When lead metagermanate (PbGeO₃) in P3̄1c is calculated with r²SCAN+rVV10, the volume is 15.0 Å³ per atom. Experimentally, PbGeO3 (R-3) has a volume of 17.08 Å³/atom (293 K, diffraction). We ran r²SCAN+rVV10 on Hf₃Zr₃Te₆S₄ in R3̄m (spin polarisation off) and found that its volume is 25.5 Å³ per atom. When CaP₂O₄F₄ in C2/c is calculated with r²SCAN+rVV10, the calculated electronic band gap is 6.67 eV. When BaSb in P6̄2m is calculated with r²SCAN+rVV10, the volume is 42.9 Å³ per atom. We ran DFT-HSE06 on KVCl₃ in P1̄ and found that its calculated electronic band gap is 4.37 eV. When Ca₃Zn₅Ge in C2/m is calculated with DFT-r2SCAN, the net magnetization is 0.00 μ_B/atom. We ran DFT-PBE on SrPtBiH in P3m1 and found that its ρ is 9.12 g/cm³, its energy above the convex hull of competing phases is 40 meV atom⁻¹, its cohesive energy per atom is 3.56 eV per atom and its Fermi-level density of states is 0.42 per eV per atom. We ran DFT-r2SCAN on TiNiAs in P6₃mc and found that its formation enthalpy is -0.72 eV per atom. When CH₃O₂N₃S in P1̄ is calculated with r²SCAN+D4, the formation enthalpy is -0.20 eV per atom. When Gd₂Re₃Ru in P6₃/mmc is calculated with DFT-r2SCAN, the formation enthalpy is -0.17 eV per atom. When LiIrAl2 in Fm-3m is calculated with DFT-r2SCAN, the ρ is 7.78 g/cm³, the cohesive energy per atom is 4.75 eV per atom and the Fermi-level density of states is 0.37 per eV per atom. We ran r²SCAN+rVV10 on ordered MoTe₁.₄Se₀.₆ in R3m and found that its net magnetization is 0.00 μ_B/atom. When KCoF4 in Cmcm is calculated with r²SCAN+U, the calculated electronic band gap is 2.78 eV. We ran DFT-r2SCAN on KCuSc₂S₄ in Cmcm and found that its formation enthalpy is -1.77 eV per atom. We ran mBJ on SbSiI₇ in P3̄ and found that its calculated mBJ band gap is 2.54 eV. When LiCoO2 in P-1 is calculated with DFT-HSE06, the calculated minimum direct band gap is 2.76 eV. When lanthanum vanadite (LaVO₃) in R3̄m is calculated with PBE+U (remark: the magnetic order is undecided), the net magnetization is 0.00 μ_B/atom. We ran DFT-r2SCAN on Cu₂ZnO₄ in I4₁/a and found that its calculated electronic band gap is 0.32 eV. We ran PBEsol+DMFT at 600 K, paramagnetic on FeV2SbO8 in Immm (double counting: following, kelvin: 600) and found that its calculated energy gap of the paramagnetic state from dynamical mean-field theory is 0.3 eV, its DMFT long-time local moment along one axis in the paramagnetic state, maximum over sites is 4.7 μ_B and its largest unscreened (instantaneous) local moment along one axis within DMFT is 4.70 μ_B. When LiNiN in Pmc2₁ is calculated with DFT-r2SCAN, the ρ is 3.46 g/cm³, the energy above the convex hull of competing phases is 188 meV atom⁻¹ and the cohesive energy per atom is 3.79 eV per atom. We ran r²SCAN+rVV10 on perovskite sodium iron trifluoride and found that its max. AM spin splitting is 0.01 eV, its mean altermagnetic spin-splitting energy ⟨ΔE⟩ is 0.002 eV and its energy by which the lowest altermagnetic ordering is favored over its best non-AM competitor is 6.3 meV per magnetic atom. When ScTiBe₄ in P3̄m1 is calculated with DFT-r2SCAN, the ρ is 2.97 g/cm³, the energy above the convex hull of competing phases is 59 meV atom⁻¹, the cohesive energy per atom is 4.13 eV per atom and the Fermi-level density of states is 0.46 per eV per atom. When FeVO3 in C2/m is calculated with r²SCAN+rVV10, the calculated electronic band gap is 0.00 eV. When CsRb3(CN2)2 in P-3m1 is calculated with DFT-r2SCAN, the calculated electronic band gap is 2.92 eV.